DFT results

LaCuIn5 (P4/mmm), H interstitial (H_i) / r2SCAN meta-GGA / H binding energy (one added atom): -0.48 eV / relaxation volume Ω_rel of an interstitial hydrogen atom: 3.5 Å^3 / change in total magnetic moment of the cell on adding one H atom: 0.00 Bohr magnetons
CaCu4Al6 (P-6m2) / r2SCAN meta-GGA / modulus of rigidity: 51 GPa / elastic modulus: 130 GPa
L12 Cu3Al, Be interstitial (Be_i) / r2SCAN meta-GGA / relaxation volume Ω_rel of an interstitial beryllium atom: 12.2 Å^3 / change in total magnetic moment of the cell on adding one Be atom: 0.00 Bohr magnetons
L12 ScPt3(1 1 1) slab / the study of adsorption in the RPA (on RPBE's orbitals and structures) / energy of on-top CO relative to the most favourable alternative site in the random-phase approximation: 0.02 eV
delta1-molybdenum mononitride / r2SCAN meta-GGA / atomic volume: 10 Å^3/atom; vs experimental value: MoN (P63mc): volume 10.01 Å³/atom (diffraction)
SrZr2O5 (Pnma) / r2SCAN meta-GGA / ion-clamped dielectric constant (r²SCAN): 3.84
Nd4CuTe3 (Pm-3m) / r2SCAN meta-GGA / atomic volume: 31 Å^3/atom
La3Sb2P (P-3m1), no spin / r²SCAN+rVV10 / atomic volume: 32 Å^3/atom
stannite Ag2CdSnS4 / r²SCAN+rVV10 / elongation of the Wulff shape: 1 / flatness of the crystal's equilibrium form: 1.407 / fraction of the Wulff shape covered by the predominant {hkl} family: 29 % / Wulff-averaged surface energy: 0.55 J/m2 / formation energy ΔEf for a 5 nm crystallite: -0.326 eV atom⁻¹ / particle sphericity from the Wulff construction: 0.93
rock salt indium monoselenide(3 3 1) slab / RPBE / specific surface energy: 0.0 J/m2
Th2HgPb5(2 0 1) slab (Pbam) / r2SCAN meta-GGA / E_vac − EF: 3.7 eV
ScCo47Ga16 (Fmm2) / r2SCAN meta-GGA / ρ: 8.77 g/cm^3 / energy relative to competing phases: 23 meV/atom / cohesive energy Ec: 4.34 eV atom⁻¹ / density of states at the Fermi energy: 0.61 per eV per atom
Ba3GeO4 (Pmn21) / HSE06 hybrid DFT / computed smallest direct gap: 3.59 eV / computed band gap with SOC: 3.58 eV
La4Ru (C2/m) / r2SCAN meta-GGA / modulus of rigidity: 13 GPa / elastic modulus: 33 GPa
AlSiO3 (P-31m) / r2SCAN meta-GGA / magnetization M: 0.0 μB/atom
BiGeTe3 (R-3), element: Te / r²SCAN+rVV10 / energy to create one tellurium vacancy on a crystal facet: 1.22 eV
octasulfur monoxide (Pca2_1) / r²SCAN+D4 / bulk modulus: 10 GPa
Mg2ZnBN3 (P6_3/mmc) / the study of doping limits (r²SCAN, against HSE06's band edges) / n-type doping limit (E_CBM − EF): 0.19 eV / p-type doping limit above the VBM: -0.46 eV
Ti2NiRhSb2 (R3m) / r²SCAN+rVV10 (remark: the magnetic order is undecided) / largest site-resolved magnetic moment: 0.46 Bohr magnetons / magnetization: 0.00 T / absolute spin polarisation at the Fermi level: 0.00 % / E(lowest non-FM order) − E(FM): -3 meV per magnetic atom
AgMg2AlSe4 (I-42m) / r2SCAN meta-GGA / ρ: 4.08 g/cm^3 / energy relative to competing phases: -1 meV/atom / cohesive energy Ec: 3.61 eV atom⁻¹
Fe4Rh3 (C2/m) / r2SCAN meta-GGA / bulk modulus: 200 GPa
Ti5WRe4 (R-3m) / r2SCAN meta-GGA / atomic volume: 15 Å^3/atom
luzonite Ga3AlAs4 (P-43m) / derived from HSE06, and from the study of doping limits (r²SCAN+rVV10, against HSE06's band edges) / separation of the n-type and p-type Fermi-level pinning energies: 2.48 eV
Pd20Zn3P6 (Fm-3m) / r2SCAN meta-GGA / atomic volume: 15 Å^3/atom
CaNi4Zn (P-6m2) / r²SCAN+rVV10 / atomic volume: 14 Å^3/atom
Ba2Mg(PO4)2 (P21/c) / r2SCAN meta-GGA / atomic volume: 15 Å^3/atom; vs experimental value: volume 14.52 Å³/atom (293 K, diffraction)
BaRh5P2 (Immm) / r2SCAN meta-GGA / bulk modulus: 146 GPa
ScV2O6 (C2/m) / r²SCAN+U / modulus of rigidity: 74 GPa / elastic modulus: 189 GPa
Au2SnSe3(1 1 0) slab (Cc) / r²SCAN+rVV10 (remark: perhaps lowered by a distortion) / specific surface energy: 0.4 J/m2
MgHgO2 (R-3m) / NEVPT2 / Ni²⁺ ³A_2 → ³T_2 transition energy: 1.078 eV / Ni²⁺ ³T_1(F) absorption band energy: 1.82 eV / Ni²⁺ ³A_2 → ³T_1(P) transition energy: 3.41 eV
Li2Ti4O7(OH) (Pc) / r2SCAN meta-GGA (remark: the magnetic order is undecided) / largest site-resolved magnetic moment: 0.45 Bohr magnetons / magnetization: 0.00 T / E(lowest non-FM order) − E(FM): -13.2 meV per magnetic atom
Ca2SnSe4 (Cmmm) / HSEsol / computed Eg: 1.2 eV